Simulation summary

We ran BLYP on C15 ZrCo2 (remark: doubtful: it includes the strain energy of another functional's geometry) and found that its E_form is -0.30 eV atom⁻¹. As measured, ZrCo2 (Fd-3m) has a formation enthalpy of -107 kJ/mol (298 K, direct synthesis calorimetry).